Relaxed structures from a DFT study of interstitial Pd in ZrSiO4 (I41/amd)

They can include metastable forms and reference structures, such as a clean host or a free molecule. Learned potentials proposed many of the starting structures, and made any amorphous part.

A periodic cell (O64PdSi16Zr16, charge +2), relaxed in r2SCAN with forces of up to 0.24 eV/Å left:
97
Lattice="6.6226 -6.6226 5.988 6.6226 6.6226 5.988 -6.6226 -6.6226 5.988" pbc="T T T"
Pd 1.683 0.224 1.611
O 1.213 -1.887 2.691
O -1.227 -1.726 2.673
Si -0.008 -1.722 3.755
Zr 3.405 1.698 3.783
O 3.295 -0.447 4.127
O 3.366 -2.89 4.204
O 0.016 -0.433 4.753
O -0.022 -2.893 4.868
Zr 0.033 -4.984 5.236
Si 3.31 -1.638 5.251
O -4.471 -4.859 5.641
O -2.025 -4.872 5.6
O 2.081 1.646 5.606
O 2.102 -4.967 5.68
O 4.532 -4.978 5.668
O 4.519 1.659 5.666
O 2.084 -1.65 6.311
O 4.53 -1.61 6.317
Si -3.195 -4.835 6.676
Zr 6.62 -1.638 6.732
Si 3.276 1.659 6.722
Zr 6.495 4.817 6.731
Si 3.317 -4.955 6.755
Zr -0.004 -1.676 6.754
O 6.523 -3.738 7.104
O 6.611 2.815 7.137
O -0.013 -6.195 7.165
O 0.013 -3.75 7.188
O 6.633 0.412 7.162
O 6.35 -6.205 7.264
O -3.003 -6.157 7.749
O 3.34 -6.169 7.832
O -3.245 -3.729 7.839
O 3.319 -3.733 7.827
O 3.278 0.446 7.796
O 3.274 2.885 7.786
Si 0.012 -4.977 8.236
Si 6.423 -4.846 8.24
Zr 3.302 -1.637 8.241
Si 6.629 1.617 8.241
Zr -3.208 -8.424 8.302
Zr 3.298 -8.26 8.251
O 7.834 -1.682 8.65
O -1.187 -8.306 8.666
O 1.232 -8.263 8.655
O 5.391 -1.694 8.676
O -1.226 -1.644 8.686
O 1.218 -1.629 8.675
O 7.857 -5.025 9.064
O -1.196 -4.967 9.332
O 1.218 -4.985 9.319
O 5.405 1.644 9.286
O 7.847 1.639 9.313
O 5.363 -4.837 9.408
Si 0.032 -8.279 9.735
Si 6.623 -1.684 9.734
Si 0.001 -1.639 9.749
Zr 3.325 1.693 9.69
Zr 3.262 -4.947 9.768
Zr 9.923 1.625 9.761
O 3.312 -9.47 10.138
O 3.315 -7.033 10.169
O 9.907 -2.881 10.168
O 3.212 -2.848 10.212
O 3.353 -0.393 10.175
O 9.918 -0.443 10.166
O 0.015 -9.5 10.792
O 0.004 -7.062 10.803
O 0 -2.88 10.814
O 6.681 -2.921 10.793
O 6.605 -0.465 10.81
O -0.001 -0.44 10.86
Zr -0.032 -11.558 11.162
Si 3.315 -8.263 11.23
Zr 0.006 -4.998 11.228
Si 9.896 -1.658 11.232
Si 3.321 -1.605 11.241
Zr 6.58 -4.995 11.296
O 2.076 -4.972 11.677
O 4.517 -4.979 11.691
O 2.093 -8.29 12.301
O 4.532 -8.268 12.308
O 4.522 -1.729 12.32
O 11.117 -1.68 12.301
O 8.697 -1.637 12.312
O 2.076 -1.461 12.351
Si 3.295 -4.997 12.744
Zr 6.634 -1.662 12.717
O 6.612 -6.195 13.145
O 6.625 -3.759 13.157
O 3.292 -6.2 13.82
O 3.295 -3.781 13.819
Zr 3.31 -8.257 14.227
Si 6.619 -4.981 14.224
O 5.395 -4.974 15.295
O 7.829 -4.985 15.302

A periodic cell (O64PdSi16Zr16, charge +2, atomic moments summing to 1.9 μB), relaxed in r2SCAN with forces of up to 0.35 eV/Å left:
97
Lattice="6.6226 -6.6226 5.988 6.6226 6.6226 5.988 -6.6226 -6.6226 5.988" pbc="T T T"
Pd 1.653 0.128 1.503
O -1.226 -1.727 2.668
O 1.231 -1.653 2.677
Si -0.023 -1.66 3.756
Zr 3.384 1.689 3.781
O 3.313 -0.445 4.126
O 3.341 -2.881 4.183
O 0.034 -2.873 4.816
O -0.028 -0.414 4.789
Zr 0.036 -4.966 5.221
Si 3.31 -1.639 5.243
O 4.498 -4.952 5.642
O -2.043 -4.84 5.574
O 2.088 1.642 5.619
O 2.086 -4.974 5.672
O 4.529 1.658 5.67
O -4.516 -5.018 5.846
O 2.086 -1.643 6.306
O 4.53 -1.625 6.309
Si 3.3 -4.965 6.748
Si -3.128 -4.86 6.731
Zr 6.621 -1.635 6.741
Si 3.287 1.652 6.724
Zr 6.466 4.833 6.689
Zr -0.001 -1.656 6.751
O 6.532 -3.723 7.13
O 6.63 2.844 7.148
O -0.019 -6.183 7.161
O 6.239 -6.155 7.214
O -0.001 -3.743 7.169
O 6.634 0.426 7.153
O -2.932 -6.156 7.768
O 3.324 -6.184 7.82
O 3.309 -3.744 7.813
O 3.288 0.439 7.805
O 3.279 2.871 7.798
O -3.225 -3.723 7.852
Si 0.007 -4.964 8.234
Zr 3.307 -1.658 8.232
Si 6.63 1.63 8.231
Zr -3.158 -8.415 8.29
Zr 3.291 -8.275 8.252
Si 6.434 -4.859 8.252
O -1.167 -8.318 8.673
O 1.24 -8.259 8.66
O 5.392 -1.668 8.671
O 7.834 -1.662 8.656
O -1.224 -1.628 8.674
O 1.221 -1.639 8.675
O 7.823 -5.017 9.137
O -1.192 -4.951 9.339
O 1.222 -4.976 9.309
O 5.402 1.645 9.274
O 7.846 1.654 9.304
O 5.35 -4.84 9.41
Si 0.049 -8.283 9.747
Si 6.619 -1.663 9.735
Si -0.002 -1.639 9.738
Zr 9.922 1.629 9.747
Zr 3.335 1.658 9.688
Zr 3.272 -4.967 9.76
O 3.266 -9.513 10.166
O 3.325 -7.064 10.163
O 3.268 -2.873 10.165
O 9.893 -2.88 10.162
O 3.337 -0.413 10.192
O 9.918 -0.44 10.166
O 0.034 -9.503 10.806
O 0.011 -7.062 10.805
O -0.03 -2.882 10.797
O 6.666 -2.89 10.804
O 6.605 -0.441 10.807
O -0.007 -0.445 10.855
Zr -0.079 -11.558 11.203
Si 3.311 -8.285 11.235
Zr 0.01 -4.992 11.219
Si 3.33 -1.66 11.225
Si 9.88 -1.661 11.224
Zr 6.593 -4.965 11.285
O 2.084 -4.971 11.667
O 4.527 -4.977 11.695
O 2.094 -8.287 12.313
O 4.538 -8.289 12.3
O 2.076 -1.651 12.304
O 4.534 -1.728 12.311
O 11.097 -1.699 12.295
O 8.69 -1.636 12.312
Si 3.3 -4.993 12.74
Zr 6.638 -1.652 12.719
O 6.641 -6.184 13.163
O 6.652 -3.749 13.172
O 3.296 -6.197 13.817
O 3.299 -3.779 13.822
Zr 3.309 -8.256 14.227
Si 6.641 -4.971 14.243
O 5.403 -4.964 15.3
O 7.84 -4.981 15.35

A periodic cell (O64PdSi16Zr16, charge +4), relaxed in r2SCAN with forces of up to 0.43 eV/Å left:
97
Lattice="6.6226 -6.6226 5.988 6.6226 6.6226 5.988 -6.6226 -6.6226 5.988" pbc="T T T"
O -1.204 -1.721 2.642
O 1.271 -1.46 2.661
Si -0.027 -1.591 3.749
Zr 3.44 1.71 3.804
O 3.347 -0.435 4.124
O 3.347 -2.879 4.195
O 0.094 -2.836 4.763
O -0.038 -0.361 4.792
Zr 0.041 -4.947 5.202
Si 3.319 -1.623 5.25
O -2.088 -4.841 5.537
O 2.084 1.651 5.569
O 2.082 -4.967 5.675
O 4.496 -4.987 5.655
O 4.54 1.695 5.663
O -4.601 -5.103 6.078
O 2.09 -1.621 6.303
O 4.538 -1.619 6.313
Zr 6.404 4.792 6.634
Si -3.092 -4.839 6.743
Zr 0.008 -1.64 6.748
Zr 6.621 -1.621 6.741
Si 3.276 1.671 6.69
Si 3.289 -4.953 6.757
O -0.045 -6.166 7.136
O -0.006 -3.733 7.141
O 6.441 -3.732 7.094
O 6.633 0.437 7.142
O 6.697 2.861 7.142
O 6.341 -6.214 7.224
Pd -4.967 -6.472 7.481
O -3.029 -6.214 7.743
O 3.357 -6.167 7.832
O 3.318 -3.734 7.827
O 3.287 0.459 7.77
O 3.268 2.894 7.761
O -3.128 -3.732 7.873
Si 0.023 -4.952 8.211
Si 6.404 -4.838 8.224
Zr 3.303 -1.643 8.219
Si 6.657 1.638 8.217
Zr -3.092 -8.454 8.332
Zr 3.283 -8.251 8.25
O 1.251 -8.224 8.648
O 7.827 -1.682 8.641
O -1.141 -8.309 8.678
O 5.383 -1.671 8.676
O -1.226 -1.619 8.655
O 1.221 -1.621 8.665
O 7.914 -5.104 8.889
O 5.421 1.685 9.248
O -1.184 -4.987 9.312
O 1.231 -4.967 9.292
O 7.853 1.639 9.307
O 5.402 -4.841 9.431
Zr 3.377 1.682 9.591
Si 6.618 -1.661 9.731
Si -0.008 -1.623 9.719
Zr 9.908 1.62 9.749
Si 0.081 -8.271 9.751
Zr 3.273 -4.947 9.766
O 9.91 -0.435 10.148
O 3.249 -9.519 10.158
O 3.341 -7.056 10.158
O 9.87 -2.876 10.155
O 3.217 -2.834 10.204
O 3.35 -0.362 10.176
O 0.063 -9.499 10.8
O 0.023 -7.056 10.809
O -0.036 -2.88 10.773
O 6.686 -2.896 10.798
O -0.035 -0.434 10.844
O 6.594 -0.434 10.798
Zr -0.127 -11.536 11.164
Si 3.317 -8.283 11.225
Zr 0.027 -5.001 11.204
Si 3.337 -1.592 11.221
Si 9.853 -1.649 11.206
Zr 6.555 -4.941 11.366
O 2.082 -4.984 11.649
O 4.512 -4.937 11.707
O 2.108 -8.304 12.315
O 4.551 -8.294 12.28
O 4.515 -1.721 12.326
O 11.075 -1.687 12.279
O 8.683 -1.603 12.308
O 2.039 -1.461 12.307
Si 3.278 -4.984 12.74
Zr 6.651 -1.628 12.707
O 6.647 -6.163 13.186
O 6.667 -3.728 13.196
O 3.301 -6.187 13.813
O 3.236 -3.762 13.815
Zr 3.315 -8.242 14.214
Si 6.658 -4.952 14.267
O 5.394 -4.927 15.295
O 7.851 -4.972 15.386

A periodic cell (O64PdSi16Zr16), relaxed in r2SCAN with forces of up to 0.17 eV/Å left:
97
Lattice="6.6226 -6.6226 5.988 6.6226 6.6226 5.988 -6.6226 -6.6226 5.988" pbc="T T T"
O 1.216 -1.859 2.687
O -1.217 -1.673 2.66
Si -0.007 -1.688 3.744
Zr 3.327 1.682 3.755
O 3.28 -0.437 4.136
O 3.344 -2.872 4.18
O -0.03 -2.872 4.848
O 0.026 -0.425 4.766
Zr 0.007 -4.956 5.239
Si 3.309 -1.637 5.238
O -2.061 -4.901 5.625
O 4.512 -4.926 5.632
O -4.462 -4.713 5.551
O 2.087 -4.96 5.664
O 2.09 1.643 5.676
O 4.524 1.64 5.655
O 2.088 -1.645 6.306
O 4.533 -1.617 6.303
Si -3.273 -4.874 6.697
Si 3.314 -4.949 6.728
Zr -0.004 -1.641 6.733
Zr 6.626 -1.645 6.731
Si 3.31 1.653 6.738
Zr 6.558 4.878 6.716
O 6.61 -3.715 7.145
O 6.574 2.834 7.132
O 0 -6.17 7.168
O 6.264 -6.135 7.175
O 0.002 -3.728 7.177
O 6.642 0.423 7.162
Pd -4.96 -6.429 7.461
O 3.314 -6.169 7.799
O -2.947 -6.125 7.798
O -3.294 -3.709 7.827
O 3.311 -3.728 7.793
O 3.321 0.44 7.817
O 3.314 2.884 7.795
Zr 3.316 -8.257 8.235
Si 0.001 -4.95 8.241
Zr 3.312 -1.643 8.232
Si 6.627 1.64 8.232
Zr -3.252 -8.365 8.253
Si 6.589 -4.884 8.27
O -1.195 -8.289 8.661
O 1.235 -8.263 8.659
O 7.839 -1.653 8.67
O -1.22 -1.617 8.665
O 1.221 -1.647 8.663
O 5.402 -1.638 8.658
O 1.228 -4.961 9.304
O -1.198 -4.928 9.337
O 5.376 -4.903 9.342
O 5.413 1.651 9.298
O 7.852 1.676 9.294
O 7.776 -4.736 9.416
Si 0.021 -8.273 9.731
Zr 3.31 -4.955 9.729
Si 0.001 -1.638 9.733
Si 6.615 -1.636 9.739
Zr 3.322 1.694 9.714
Zr 9.936 1.651 9.739
O 3.354 -9.446 10.111
O 3.343 -2.868 10.119
O 3.311 -7.027 10.158
O 9.935 -2.868 10.161
O 3.282 -0.421 10.203
O 9.926 -0.429 10.161
O -0.005 -9.492 10.794
O 0.008 -7.052 10.796
O -0.036 -2.875 10.789
O 6.581 -2.827 10.843
O 0.029 -0.437 10.833
O 6.622 -0.407 10.798
Zr -0.013 -11.564 11.214
Si 3.319 -8.257 11.218
Zr 0.001 -4.973 11.216
Zr 6.61 -4.935 11.244
Si 3.316 -1.685 11.225
Si 9.911 -1.651 11.226
O 4.521 -4.967 11.658
O 2.084 -4.944 11.664
O 2.093 -8.275 12.286
O 4.532 -8.261 12.297
O 2.091 -1.863 12.281
O 4.526 -1.667 12.309
O 11.126 -1.668 12.296
O 8.697 -1.64 12.297
Si 3.309 -4.979 12.726
Zr 6.617 -1.637 12.722
O 6.614 -6.183 13.139
O 6.621 -3.737 13.161
O 3.293 -6.197 13.795
O 3.361 -3.785 13.826
Zr 3.309 -8.262 14.223
Si 6.624 -4.97 14.217
O 5.412 -4.982 15.301
O 7.843 -4.981 15.28

A periodic cell (O64PdSi16Zr16, charge -2), relaxed in r2SCAN with forces of up to 0.24 eV/Å left:
97
Lattice="6.6226 -6.6226 5.988 6.6226 6.6226 5.988 -6.6226 -6.6226 5.988" pbc="T T T"
O 1.236 -1.905 2.693
O -1.23 -1.681 2.683
Si 0.016 -1.72 3.733
Zr 3.264 1.682 3.751
O 3.232 -2.811 4.097
O 3.265 -0.414 4.154
O -0.003 -2.916 4.842
O 0.057 -0.485 4.788
Si 3.3 -1.647 5.221
Zr 0.159 -4.998 5.277
O 4.483 -4.502 5.386
O -4.364 -4.786 5.606
O 2.242 -5.091 5.708
O -1.947 -4.937 5.656
O 2.108 1.645 5.685
O 4.535 1.643 5.666
O 2.105 -1.697 6.322
O 4.536 -1.641 6.271
Si -3.162 -4.881 6.71
Zr 0.011 -1.674 6.725
Zr 6.631 -1.711 6.738
Zr 6.46 4.873 6.708
Si 3.639 -5.066 6.75
Si 3.326 1.63 6.751
O 5.246 -5.764 7.041
O 6.627 2.801 7.146
Pd -5.335 -6.469 7.15
O 0.02 -6.216 7.2
O 0.075 -3.769 7.178
O 6.593 -3.69 7.218
O 6.661 0.389 7.167
O -3.117 -6.139 7.786
O 3.441 -3.798 7.82
O -3.246 -3.712 7.824
O 3.339 0.395 7.802
O 3.314 2.85 7.819
O 3.077 -6.216 7.883
Zr -3.315 -8.331 8.232
Si 6.491 -5.083 8.155
Zr 3.325 -1.716 8.22
Si 6.647 1.605 8.241
Zr 3.274 -8.255 8.258
Si 0.016 -4.983 8.257
O -1.215 -1.691 8.617
O -1.231 -8.324 8.685
O 1.204 -8.322 8.659
O 1.229 -1.672 8.688
O 7.852 -1.65 8.695
O 5.4 -1.632 8.663
O -1.22 -4.965 9.31
O 5.43 1.619 9.296
O 7.869 1.631 9.316
O 5.408 -5.005 9.415
O 1.207 -4.945 9.353
O 7.799 -4.813 9.384
Si 0.001 -8.309 9.742
Zr 3.315 -4.995 9.721
Si -0.027 -1.677 9.722
Si 6.612 -1.66 9.741
Zr 3.347 1.655 9.73
Zr 9.971 1.692 9.724
O 3.346 -9.482 10.13
O 3.346 -2.896 10.132
O 3.292 -7.064 10.191
O 9.916 -2.867 10.154
O 3.311 -0.449 10.188
O 9.971 -0.435 10.164
O 0.065 -9.507 10.815
O 0.001 -7.069 10.785
O -0.057 -2.91 10.779
O 6.563 -2.856 10.834
O -0.14 -0.473 10.793
O 6.624 -0.438 10.813
Si 3.318 -8.296 11.235
Zr 0.002 -4.996 11.225
Zr 6.637 -4.973 11.196
Si 3.327 -1.698 11.217
Si 9.867 -1.657 11.222
Zr -0.076 -11.609 11.307
O 2.096 -4.964 11.66
O 4.543 -4.996 11.673
O 2.108 -8.301 12.315
O 4.548 -8.293 12.287
O 2.1 -1.81 12.272
O 4.529 -1.669 12.307
O 8.645 -1.673 12.276
O 11.039 -1.714 12.33
Si 3.321 -4.99 12.72
Zr 6.602 -1.685 12.739
O 6.686 -6.228 13.123
O 6.651 -3.775 13.156
O 3.292 -6.216 13.775
O 3.35 -3.773 13.793
Zr 3.313 -8.262 14.227
Si 6.669 -5.017 14.212
O 5.408 -5.055 15.21
O 7.875 -5.023 15.292

A periodic cell (O64PdSi16Zr16, charge -4), relaxed in r2SCAN with forces of up to 0.23 eV/Å left:
97
Lattice="6.6226 -6.6226 5.988 6.6226 6.6226 5.988 -6.6226 -6.6226 5.988" pbc="T T T"
Pd 1.656 0.217 1.508
O 1.228 -1.837 2.688
O -1.211 -1.643 2.676
Zr 3.254 1.675 3.637
Si 0.017 -1.693 3.747
O 3.26 -2.797 4.101
O 3.336 -0.403 4.142
O -0.005 -2.896 4.844
O 0.044 -0.467 4.801
Si 3.309 -1.629 5.216
Zr 0.117 -4.993 5.299
O 4.542 -4.526 5.388
O -4.379 -4.67 5.523
O -2.033 -5.007 5.572
O 2.277 -5.047 5.686
O 2.087 1.626 5.674
O 4.551 1.588 5.771
O 2.095 -1.689 6.302
O 4.527 -1.63 6.289
Si 3.677 -5.066 6.725
Zr -0.006 -1.696 6.747
Zr 6.631 -1.667 6.73
Zr 6.548 4.966 6.74
Si -3.194 -5.05 6.789
Si 3.288 1.617 6.755
O 5.349 -5.806 7.036
O 0.183 -6.225 7.123
O -0.131 -3.798 7.166
O 6.586 -3.67 7.207
O 6.688 0.415 7.188
O 6.627 2.863 7.169
O 3.129 -6.224 7.844
O 3.442 -3.801 7.8
O -3.276 -3.673 7.766
O 3.268 0.388 7.822
O 3.283 2.855 7.813
O -2.038 -5.809 7.934
Zr -3.235 -8.281 8.225
Zr 3.307 -8.268 8.239
Si -0.363 -5.065 8.239
Si 6.502 -5.046 8.182
Zr 3.316 -1.699 8.221
Si 6.648 1.646 8.243
O -1.159 -8.338 8.659
O 1.255 -8.309 8.676
O 1.216 -1.688 8.665
O -1.215 -1.629 8.68
O 5.39 -1.62 8.658
O 7.836 -1.647 8.674
O 1.035 -5.048 9.28
O 5.421 1.64 9.281
O 7.859 1.675 9.331
O 5.344 -5.002 9.398
O 7.69 -4.665 9.448
O -1.231 -4.525 9.575
Si 0.042 -8.285 9.743
Zr 3.196 -4.995 9.671
Si 6.607 -1.65 9.729
Zr 9.97 1.708 9.727
Si 0.004 -1.628 9.753
Zr 3.332 1.677 9.761
O 3.413 -9.438 10.106
O 3.317 -2.897 10.122
O 9.862 -2.852 10.135
O 3.288 -7.041 10.178
O 3.267 -0.468 10.167
O 9.976 -0.424 10.171
O 0.073 -9.478 10.82
O -0.043 -7.046 10.783
O 6.521 -2.813 10.85
O -0.022 -0.401 10.827
O 6.649 -0.418 10.778
O 0.054 -2.798 10.865
Si 3.327 -8.273 11.226
Zr -0.036 -4.915 11.226
Zr 6.597 -4.947 11.199
Si 3.295 -1.695 11.22
Si 9.895 -1.66 11.213
Zr 0.06 -11.571 11.339
O 2.074 -4.948 11.625
O 4.513 -4.982 11.677
O 2.098 -8.271 12.281
O 4.545 -8.246 12.296
O 2.085 -1.842 12.279
O 8.682 -1.688 12.28
O 11.095 -1.715 12.298
O 4.524 -1.642 12.289
Si 3.285 -4.978 12.714
Zr 6.628 -1.645 12.72
O 6.669 -6.234 13.134
O 6.654 -3.766 13.142
O 3.242 -6.209 13.767
O 3.304 -3.76 13.787
Zr 3.305 -8.289 14.219
Si 6.645 -5.005 14.201
O 5.38 -5.034 15.179
O 7.845 -4.997 15.283

A periodic cell (O64PdSi16Zr16, charge -3, atomic moments summing to 0.8 μB), relaxed in r2SCAN with forces of up to 0.26 eV/Å left:
97
Lattice="6.6226 -6.6226 5.988 6.6226 6.6226 5.988 -6.6226 -6.6226 5.988" pbc="T T T"
O -1.223 -1.663 2.682
O 1.223 -1.838 2.755
Zr 3.354 1.647 3.641
Si -0.023 -1.698 3.768
O 3.366 -2.9 4.195
O 3.403 -0.459 4.162
O -0.014 -0.444 4.796
O -0.063 -2.892 4.861
Si 3.32 -1.66 5.238
Zr -0.023 -4.988 5.255
O -2.117 -5.007 5.559
O 2.084 -4.934 5.626
O -4.5 -4.759 5.574
O 4.508 -4.943 5.651
O 2.048 1.615 5.677
O 4.529 1.556 5.775
O 2.068 -1.663 6.279
O 4.51 -1.657 6.345
Si 3.282 -4.969 6.711
Zr 6.61 -1.624 6.722
Zr 6.67 4.951 6.744
Si -3.212 -5.089 6.819
Zr -0.029 -1.704 6.757
Si 3.259 1.616 6.75
O 0.213 -6.205 7.095
O 6.35 -6.073 7.191
O -0.154 -3.788 7.158
O 6.548 -3.67 7.16
O 6.646 0.403 7.196
O 6.61 2.832 7.171
Pd -4.67 -6.489 7.735
O -3.297 -3.676 7.742
O 3.267 -6.192 7.778
O 3.229 -3.751 7.78
O 3.228 0.406 7.846
O 3.275 2.857 7.807
O -1.965 -5.752 7.928
Zr -3.193 -8.366 8.23
Zr 3.345 -8.294 8.206
Si -0.351 -5.056 8.227
Zr 3.289 -1.663 8.245
Si 6.612 1.635 8.246
Si 6.457 -4.847 8.269
O -1.125 -8.31 8.628
O 1.197 -1.692 8.639
O 7.816 -1.672 8.646
O 1.279 -8.29 8.686
O -1.233 -1.625 8.697
O 5.378 -1.639 8.669
O 1.057 -5.07 9.256
O 5.248 -4.903 9.334
O 5.38 1.628 9.289
O 7.828 1.657 9.319
O 7.658 -4.773 9.377
O -1.191 -4.509 9.592
Si 0.05 -8.266 9.734
Zr 3.14 -4.985 9.693
Si 6.606 -1.66 9.725
Si 0.007 -1.631 9.748
Zr 9.924 1.638 9.737
Zr 3.279 1.66 9.77
O 3.371 -9.467 10.121
O 3.306 -7.049 10.142
O 3.358 -2.908 10.088
O 9.859 -2.864 10.143
O 3.225 -0.487 10.197
O 9.91 -0.43 10.17
O -0.01 -9.48 10.799
O -0.04 -7.042 10.791
O 6.575 -2.846 10.828
O 0.063 -0.38 10.786
O 6.639 -0.429 10.77
O 0.073 -2.8 10.855
Zr 0.038 -11.563 11.236
Si 3.313 -8.272 11.212
Zr 6.575 -4.958 11.232
Zr -0.047 -4.894 11.247
Si 3.307 -1.743 11.235
Si 9.921 -1.666 11.22
O 2.064 -5.005 11.636
O 4.497 -4.99 11.671
O 2.072 -8.265 12.256
O 4.521 -8.242 12.296
O 2.149 -2.104 12.273
O 4.562 -1.657 12.275
O 8.708 -1.691 12.296
O 11.133 -1.647 12.284
Si 3.276 -5.012 12.722
Zr 6.65 -1.622 12.71
O 6.604 -3.759 13.144
O 6.588 -6.215 13.16
O 3.255 -6.236 13.788
O 3.325 -3.838 13.84
Zr 3.292 -8.326 14.223
Si 6.597 -4.98 14.212
O 5.395 -4.978 15.3
O 7.819 -4.953 15.269

A periodic cell (O64PdSi16Zr16, charge -1, atomic moments summing to 0.8 μB), relaxed in r2SCAN with forces of up to 0.20 eV/Å left:
97
Lattice="6.6226 -6.6226 5.988 6.6226 6.6226 5.988 -6.6226 -6.6226 5.988" pbc="T T T"
O 1.207 -1.991 2.738
O -1.222 -1.643 2.676
Si -0.007 -1.709 3.754
Zr 3.344 1.683 3.756
O 3.354 -2.873 4.193
O 3.274 -0.419 4.163
O 0.047 -0.436 4.771
O -0.086 -2.878 4.878
Zr -0.009 -4.958 5.247
Si 3.308 -1.635 5.238
O -2.086 -4.919 5.625
O 4.487 -4.903 5.609
O -4.488 -4.746 5.573
O 2.07 -4.953 5.669
O 4.526 1.641 5.664
O 2.087 1.658 5.685
O 2.088 -1.657 6.309
O 4.53 -1.609 6.309
Si -3.291 -4.893 6.718
Si 3.305 -4.945 6.72
Zr -0.005 -1.641 6.737
Zr 6.626 -1.637 6.727
Si 3.311 1.658 6.74
Zr 6.578 4.894 6.726
O 6.219 -6.055 7.109
O 6.58 2.816 7.13
O 0.006 -6.162 7.173
O -0.011 -3.726 7.183
O 6.636 -3.686 7.157
O 6.644 0.417 7.171
Pd -4.962 -6.535 7.483
O 3.306 -6.163 7.795
O -3.325 -3.687 7.811
O 3.322 -3.727 7.785
O 3.315 0.443 7.817
O 3.319 2.886 7.801
O -2.902 -6.055 7.861
Zr -3.264 -8.353 8.239
Zr 3.325 -8.257 8.224
Si 0.007 -4.944 8.248
Zr 3.315 -1.644 8.232
Si 6.624 1.638 8.237
Si 6.6 -4.891 8.25
O -1.173 -8.256 8.652
O 1.25 -8.262 8.666
O 1.223 -1.656 8.659
O -1.219 -1.609 8.66
O 5.406 -1.622 8.656
O 7.843 -1.642 8.676
O 1.243 -4.952 9.298
O 5.397 -4.918 9.343
O 5.402 1.651 9.299
O 7.837 1.656 9.313
O -1.175 -4.903 9.359
O 7.798 -4.75 9.394
Si 0.027 -8.259 9.729
Zr 3.322 -4.957 9.722
Si 0.003 -1.634 9.731
Si 6.615 -1.634 9.738
Zr 3.31 1.683 9.727
Zr 9.926 1.669 9.724
O 3.351 -9.455 10.121
O 3.399 -2.877 10.089
O 3.319 -7.032 10.152
O 9.943 -2.857 10.162
O 3.264 -0.436 10.198
O 9.916 -0.417 10.16
O -0.01 -9.479 10.793
O 0.018 -7.039 10.797
O -0.044 -2.872 10.775
O 6.584 -2.833 10.833
O 0.039 -0.418 10.806
O 6.615 -0.41 10.805
Zr -0.031 -11.562 11.21
Si 3.319 -8.257 11.217
Zr 0.009 -4.951 11.228
Zr 6.619 -4.94 11.231
Si 3.318 -1.71 11.215
Si 9.908 -1.637 11.227
O 2.097 -4.967 11.644
O 4.531 -4.971 11.657
O 2.105 -1.998 12.229
O 2.091 -8.266 12.28
O 4.529 -8.248 12.299
O 4.534 -1.642 12.291
O 8.684 -1.641 12.29
O 11.108 -1.634 12.304
Si 3.31 -4.985 12.721
Zr 6.609 -1.635 12.732
O 6.619 -6.179 13.138
O 6.616 -3.736 13.155
O 3.288 -6.208 13.785
O 3.354 -3.806 13.827
Zr 3.309 -8.258 14.227
Si 6.622 -4.964 14.215
O 5.408 -4.981 15.293
O 7.847 -4.964 15.27

A periodic cell (O64PdSi16Zr16, charge +1, atomic moments summing to 1 μB), relaxed in r2SCAN with forces of up to 0.20 eV/Å left:
97
Lattice="6.6226 -6.6226 5.988 6.6226 6.6226 5.988 -6.6226 -6.6226 5.988" pbc="T T T"
Pd 1.682 0.212 1.638
O 1.215 -1.868 2.693
O -1.222 -1.702 2.67
Si -0.009 -1.709 3.754
Zr 3.366 1.683 3.774
O 3.295 -0.446 4.133
O 3.356 -2.887 4.189
O 0.012 -0.436 4.766
O -0.025 -2.888 4.859
Zr 0.018 -4.973 5.236
Si 3.31 -1.645 5.242
O 4.513 -4.954 5.648
O -4.475 -4.881 5.636
O -2.041 -4.876 5.605
O 2.087 1.641 5.637
O 2.089 -4.972 5.671
O 4.522 1.647 5.666
O 2.086 -1.655 6.306
O 4.53 -1.621 6.311
Si 3.307 -4.962 6.743
Si -3.211 -4.885 6.7
Zr -0.003 -1.661 6.747
Zr 6.621 -1.636 6.731
Si 3.29 1.65 6.732
Zr 6.535 4.86 6.728
O 6.562 -3.716 7.13
O 6.595 2.833 7.138
O -0.012 -6.188 7.17
O 6.283 -6.145 7.223
O 0.004 -3.744 7.183
O 6.631 0.422 7.161
O -2.918 -6.157 7.771
O 3.317 -6.179 7.818
O -3.285 -3.738 7.835
O 3.305 -3.739 7.808
O 3.294 0.436 7.808
O 3.289 2.875 7.796
Zr 3.305 -8.271 8.245
Si -0.001 -4.967 8.24
Zr 3.308 -1.652 8.237
Si 6.625 1.633 8.236
Zr -3.218 -8.398 8.271
Si 6.453 -4.847 8.26
O -1.184 -8.314 8.664
O 1.237 -8.265 8.659
O 5.398 -1.671 8.668
O 7.838 -1.659 8.658
O -1.221 -1.637 8.683
O 1.219 -1.636 8.672
O 1.214 -4.979 9.314
O -1.198 -4.936 9.345
O 7.778 -4.911 9.256
O 5.404 1.646 9.289
O 7.845 1.654 9.304
O 5.331 -4.846 9.387
Si 0.031 -8.282 9.735
Si 6.622 -1.662 9.736
Si 0.004 -1.639 9.747
Zr 9.926 1.632 9.747
Zr 3.319 1.673 9.711
Zr 3.267 -4.961 9.757
O 3.316 -9.479 10.138
O 3.316 -7.047 10.166
O 3.268 -2.873 10.16
O 9.917 -2.881 10.165
O 3.335 -0.423 10.186
O 9.926 -0.442 10.167
O 0.016 -9.5 10.797
O 0.003 -7.059 10.798
O -0.008 -2.877 10.809
O 6.65 -2.881 10.811
O 6.611 -0.441 10.807
O 0.013 -0.439 10.854
Zr -0.033 -11.565 11.194
Si 3.315 -8.274 11.229
Zr 0 -4.982 11.227
Si 3.323 -1.662 11.23
Si 9.908 -1.661 11.231
Zr 6.598 -4.971 11.258
O 2.078 -4.968 11.674
O 4.521 -4.985 11.682
O 2.092 -8.288 12.299
O 4.531 -8.277 12.308
O 2.091 -1.663 12.315
O 4.537 -1.728 12.304
O 11.127 -1.686 12.3
O 8.702 -1.644 12.307
Si 3.303 -4.998 12.738
Zr 6.631 -1.66 12.721
O 6.618 -6.191 13.143
O 6.632 -3.755 13.157
O 3.291 -6.208 13.811
O 3.319 -3.789 13.821
Zr 3.311 -8.269 14.228
Si 6.623 -4.978 14.223
O 5.401 -4.979 15.298
O 7.833 -4.985 15.302
